Calculated properties

| Compound | Symmetry | System | Theory | Remark | Result | experiment |
|---|---|---|---|---|---|---|
| CaCdBe(SeO4)F4 | I-4m2 | - | a hybrid's calculation of manganese's light (HSE06 ΔSCF on r²SCAN+U's structure, scaled to measurement) | - | Mn²⁺ emission energy 2.59 eV | - |
| BaWS$_4$ | I4$_1$/acd | - | the study of doping limits (r²SCAN+rVV10, against HSE06's band edges) | - | p-type dopability limit above the valence band edge 0.88 eV; CBM energy minus n-type Fermi-level pinning energy -0.18 eV; min(n-type doping limit below CBM, p-type doping limit above VBM) -0.18 eV | - |
| K$_2$SiO$_3$ | Cmcm | - | hybrid DFT (HSE06) | - | total magnetic moment per atom 0.00 μB per atom | - |
| BeNiAl$_4$O$_8$ | P6$_3$mc | - | hybrid DFT (HSE06) | - | B (HSE06) 221 GPa; G$_{HSE06}$ 132 GPa; Young's modulus calculated with HSE06 331 GPa | - |
| ThGeO4 | I41/a | - | hybrid DFT (HSE06) | without LO-TO splitting | top zone-centre optical mode 785 cm⁻¹ | - |
| Mg$_8$Mo$_{16}$O$_{55}$Te | P1 | - | hybrid DFT (HSE06) | - | calculated E$_g$ 2.70 eV | - |
| Sc$_2$Te$_2$Se | Fddd | - | DFT (r2SCAN) | - | volume 28.2 Å^3/atom | - |
| CsVO2(SO4) | Pbcm | - | an optimally tuned hybrid (PBE-based) | - | tuned fraction of short-range exact exchange 37.5 %; spread of the WF selected for tuning 0.85 Å² | - |
| defect chalcopyrite CdIn$_2$Te$_4$(110) slab | - | - | the study of adsorption in HSE06 (starting from r²SCAN+rVV10's structures) | - | HSE06 adsorption energy of O 1.72 eV; HSE06 adsorption energy of S 0.58 eV; ΔΔE_ads(O − S) from HSE06 hybrid DFT 1.14 eV | - |
| YSc$_4$O$_6$ | Cmcm | - | DFT (r2SCAN) | - | K$_0$ 177 GPa | - |
| ordered MoSn$_{15}$Ge$_{7.5}$Si$_{7.5}$Sb | P1 | - | DFT (r2SCAN) | - | density ρ 5.05 g/cm³; decomposition energy ΔE$_d$ (compound minus competing phases) 236 meV atom⁻¹; E$_{coh}$ per atom 3.60 eV atom⁻¹ | - |
| TiWAl2 | I4/mmm | (100) surface | DFT (r2SCAN) | - | surface energy γ 2.06 J m-2 | - |
| ThCN(20$\bar{1}$) slab | C2/m | - | DFT (r2SCAN) | on (20−1), with the saddle 0.06 eV below the gas | activation barrier E$_a$ for dissociative adsorption of NH$_3$(g) calculated with the r2SCAN functional 0.00 eV | - |
| wurtzite GaAs | P63mc | interstitial H | r²SCAN, against HSE06's band edges | - | defect donor level below the conduction band edge 0.68 eV; acceptor CTL w.r.t. VBM 0.66 eV; distance of the deepest charge transition level from the closer band edge 0.66 eV; H⁺ interstitial formation energy at the top of the valence band (chemical potential from H$_2$ gas) 1.60 eV | - |
| TiWCo$_6$ | Fm$\bar{3}$m | - | DFT (r2SCAN) | - | largest atom-resolved magnetic moment 0.87 Bohr magnetons; μ_0M_s 0.47 T; magnitude of the spin polarisation P at the Fermi energy 91 % | - |
| TiSnF$_8$ | Cmmm | - | r²SCAN+rVV10 | - | formation energy from the elements -3.14 eV atom⁻¹ | - |
| Ca$_2$YHf$_3$Sb$_6$ | C2/m | - | DFT (r2SCAN) | - | G-modulus 42 GPa; Young's modulus E 104 GPa | - |
| Ti$_2$O$_2$N | P$\bar{3}$m1 | - | DFT (r2SCAN) | the magnetic order is undecided | largest atom-resolved magnetic moment 0.21 Bohr magnetons; μ_0M_s 0.14 T; magnitude of the spin polarisation P at the Fermi energy 4 %; magnetic energy difference ΔE = E$_{other}$ − E$_{FM}$ (lowest-energy other order) -0.2 meV per magnetic atom | - |
| In2Ga3AlAs6 | P1 | - | hybrid DFT (HSE06) | - | calculated E$_g$ 1.27 eV | - |
| Th$_3$As$_4$ | Pnma | - | r²SCAN+rVV10 | - | G-modulus 41 GPa; Young's modulus E 106 GPa | - |
| Ca$_5$Ge$_3$O$_{11}$(011) slab | C2/m | - | DFT (r2SCAN) | - | surface energy γ 0.85 J m-2 | - |
| Bi$_5$Te$_4$Se$_2$Cl$_2$ | R$\bar{3}$m | - | r²SCAN+rVV10 | - | K$_0$ 27 GPa | - |
| FeCoB(112) slab | P4/mbm | - | DFT (r2SCAN) | - | work function 4.23 eV | - |
| Hf$_6$Ga$_3$Ge$_6$SiTe$_2$ | Imm2 | - | r²SCAN+rVV10 | - | G-modulus 64 GPa; Young's modulus E 158 GPa | - |
| ScAlO3 perovskite | Pnma | - | r²SCAN0 | - | calculated minimum direct band gap 7.97 eV; density ρ 4.37 g/cm³; decomposition energy ΔE$_d$ (compound minus competing phases) 15 meV atom⁻¹ | density = 4.28 g/cm³ (perovskite) |
| MnVO$_4$ | Cmcm | - | r²SCAN+U | - | K$_0$ 104 GPa | - |
| NbNiSi(210) slab | Pnma | slab: large | RPBE | - | DFT (RPBE) adsorption energy for H* -0.63 eV | - |
| InRh12Sb10Se13 | P3 | (10-11) surface | DFT (r2SCAN) | - | adsorption energy of the undissociated H$_2$ molecule with the r²SCAN meta-GGA -0.77 eV | - |
| Mg$_{14}$SnSe$_{16}$ | I4/mmm | - | r²SCAN+rVV10 | - | formation energy from the elements -1.35 eV atom⁻¹ | - |
| Ru$_3$Pt$_2$ | R$\bar{3}$m | - | DFT (r2SCAN) | - | density ρ 16.18 g/cm³; decomposition energy ΔE$_d$ (compound minus competing phases) 25 meV atom⁻¹; E$_{coh}$ per atom 6.05 eV atom⁻¹; electronic DOS g(E$_F$) 0.86 per eV per atom | - |
| SrHg$_3$Ru$_4$O$_{12}$ | C2/m | - | DFT (r2SCAN) | - | K$_0$ 87 GPa | - |
| RhPd$_3$Si$_2$ | Pn$\bar{3}$m | - | DFT (r2SCAN) | - | formation energy from the elements -0.72 eV atom⁻¹ | - |